DFT results

When olivine-type CaMnGeO₄ is calculated with HSE06, the mean atomic volume is 13.5 Å³/atom.

When Mg(IO3)2 (space group P21) is calculated with r2SCAN, the mean atomic volume is 14.8 Å³/atom.

We ran HSE06 on Ba₃P₆O₆N₈ (space group P-3, #147) and found that its mean atomic volume is 13.2 Å³/atom. When it is measured, the volume is 13.03 Å³/atom (297 K, diffraction).

We ran r²SCAN+rVV10 on hcp Re (space group P63/mmc) and found that its mean atomic volume is 14.6 Å³/atom. Experimentally, it has a volume of 14.71 Å³/atom (diffraction).